Simulation summary

1. GeTi3O8 in Immm: PBEsol ρ_calc 4.680 g cm⁻³, avg. NN distance rNN 1.922 angstrom, unit-cell edge length a 5.881 angstrom, cell parameter along the b axis 6.439 angstrom, c 6.451 angstrom, average of the 6 shortest interatomic distances from the Ti site 1.956 angstrom
2. CsGeBrI₂ in P4/mmm: PBEsol ρ_calc 4.736 g cm⁻³, avg. NN distance rNN 3.069 angstrom, unit-cell edge length a 5.895 angstrom, c 5.441 angstrom, average of the 2 shortest interatomic distances from the Br site 2.721 angstrom
3. BaPbSn₂O₆ in P4/mmm: PBEsol (remark: doubtful) ρ_calc 8.196 g cm⁻³, avg. NN distance rNN 2.211 angstrom, c 8.184 angstrom, average of the 6 shortest interatomic distances from the Sn site 2.048 angstrom
4. Cd₂Mg₂S₃Te in Pmmm: r²SCAN ρ_calc 4.838 g cm⁻³, avg. NN distance rNN 2.704 angstrom, unit-cell edge length a 3.907 angstrom, cell parameter along the b axis 5.569 angstrom, c 7.843 angstrom, average of the 6 shortest interatomic distances from the Mg site 2.774 angstrom
5. monoclinic ZrO2 in P21/c: r²SCAN ρ_calc 5.770 g cm⁻³, avg. NN distance rNN 2.089 angstrom, unit-cell edge length a 5.156 angstrom, cell parameter along the b axis 5.229 angstrom, c 5.333 angstrom, β (conventional cell) 99.39 °; vs observed: density 5.85 g/cm³ (baddeleyite), a = 5.147, b = 5.205, c = 5.319 Å (powder XRD, on the paper's own axes)
6. NaCl-type AgI: PBE ρ_calc 6.687 g cm⁻³, avg. NN distance rNN 3.078 angstrom, unit-cell edge length a 6.155 angstrom, average of the 6 shortest interatomic distances from the I site 3.078 angstrom; vs observed: AgI (β, wurtzite, P63mc): density 5.67 g/cm³
7. Al₃BSb₂As₂ in Pmm2: PBEsol ρ_calc 4.322 g cm⁻³, avg. NN distance rNN 2.418 angstrom, unit-cell edge length a 3.990 angstrom, cell parameter along the b axis 4.011 angstrom, c 11.65 angstrom, average of the 4 shortest interatomic distances from the Sb site 2.544 angstrom
8. HfTiNb₂Si₄ in Pm: r²SCAN ρ_calc 7.000 g cm⁻³, avg. NN distance rNN 2.508 angstrom, unit-cell edge length a 5.079 angstrom, cell parameter along the b axis 3.715 angstrom, c 6.595 angstrom, β (conventional cell) 90.47 °
9. ScAlN₂ in R-3m, ordering with R-3m symmetry, 38% of pairs unlike: r²SCAN ρ_calc 4.213 g cm⁻³, avg. NN distance rNN 2.121 angstrom, unit-cell edge length a 3.036 angstrom, c 59.23 angstrom
10. WO3 in Pm-3m, -1% uniaxial strain along [110]: PBEsol ρ_calc 7.032 g cm⁻³, avg. NN distance rNN 1.898 angstrom, d_min(W–first shell) 1.897 angstrom, maximum distance from W to its first-shell neighbors 1.901 angstrom, mean ε_trans 0.344 %; vs observed: unstrained WO3 (P21/c): density 7.16 g/cm³
11. LaSbN₂Br₂ in Pmm2: PBE+D3(BJ) ρ_calc 5.207 g cm⁻³, avg. NN distance rNN 2.427 angstrom, unit-cell edge length a 3.764 angstrom, cell parameter along the b axis 4.138 angstrom, c 9.184 angstrom, average of the 4 shortest interatomic distances from the Sb site 2.162 angstrom
12. CdCl2-type CoCl₂: rev-vdW-DF2 ρ_calc 3.603 g cm⁻³, avg. NN distance rNN 2.414 angstrom, unit-cell edge length a 3.474 angstrom, c 17.17 angstrom, average of the 4 shortest interatomic distances from the Co site 2.414 angstrom; vs observed: density 3.37 g/cm³ (298 K), a = 3.54 Å (CdCl2 type)
13. Ru4CSi3 in R3: r²SCAN ρ_calc 8.273 g cm⁻³, avg. NN distance rNN 2.199 angstrom, unit-cell edge length a 6.744 angstrom, c 7.652 angstrom, average of the 13 shortest interatomic distances from the C site 2.692 angstrom
14. InGa₃Al₂P₆ in Cm: r²SCAN ρ_calc 3.686 g cm⁻³, avg. NN distance rNN 2.372 angstrom, unit-cell edge length a 20.28 angstrom, cell parameter along the b axis 3.898 angstrom, c 6.424 angstrom, β (conventional cell) 90.04 °
15. Pb₂HfTiO₆ in P4mm: PBEsol ρ_calc 9.279 g cm⁻³, avg. NN distance rNN 2.070 angstrom, unit-cell edge length a 3.998 angstrom, c 8.251 angstrom, average of the 5 shortest interatomic distances from the Hf site 2.021 angstrom
16. InBN₂ in P-6m2: rev-vdW-DF2 ρ_calc 3.778 g cm⁻³, avg. NN distance rNN 1.870 angstrom, unit-cell edge length a 3.238 angstrom, c 7.436 angstrom, average of the 3 shortest interatomic distances from the In site 1.870 angstrom
17. TiGe in P63/mmc: PBE ρ_calc 4.611 g cm⁻³, avg. NN distance rNN 2.532 angstrom, unit-cell edge length a 4.449 angstrom, c 5.063 angstrom, average of the 4 shortest interatomic distances from the Ti site 2.550 angstrom; vs observed: TiGe (orthorhombic, Pmm2): density 5.86 g/cm³
18. cubic SnTiO3 in Pm-3m: PBEsol ρ_calc 6.016 g cm⁻³, avg. NN distance rNN 2.111 angstrom, unit-cell edge length a 3.898 angstrom, average of the 12 shortest interatomic distances from the Sn site 2.756 angstrom
19. Zr₄CoPt₃Si₄ in Pm: PBE ρ_calc 9.621 g cm⁻³, avg. NN distance rNN 2.544 angstrom, unit-cell edge length a 6.606 angstrom, cell parameter along the b axis 3.893 angstrom, c 7.526 angstrom, β (conventional cell) 90.45 °
20. CuIn₃ in I4/mmm: PBEsol ρ_calc 8.145 g cm⁻³, avg. NN distance rNN 3.083 angstrom, unit-cell edge length a 4.360 angstrom, c 8.752 angstrom, average of the 12 shortest interatomic distances from the Cu site 3.087 angstrom
21. LaLuAl₂O₆ in P-3m1: PBE ρ_calc 6.141 g cm⁻³, avg. NN distance rNN 1.952 angstrom, unit-cell edge length a 3.559 angstrom
22. Ge₉C in Imm2: PBEsol ρ_calc 5.425 g cm⁻³, avg. NN distance rNN 2.280 angstrom, unit-cell edge length a 3.857 angstrom, cell parameter along the b axis 19.39 angstrom, c 5.449 angstrom, average of the 4 shortest interatomic distances from the C site 2.102 angstrom
23. Pb3ZnS2Se2 in P3m1: PBEsol ρ_calc 6.198 g cm⁻³, avg. NN distance rNN 2.640 angstrom, unit-cell edge length a 3.970 angstrom, c 17.84 angstrom, average of the 4 shortest interatomic distances from the Pb site 2.917 angstrom
24. Y₂MnIrPb₂ in P-4m2: PBEsol ρ_calc 10.19 g cm⁻³, avg. NN distance rNN 2.888 angstrom, unit-cell edge length a 4.404 angstrom, c 7.049 angstrom, average of the 12 shortest interatomic distances from the Ir site 2.984 angstrom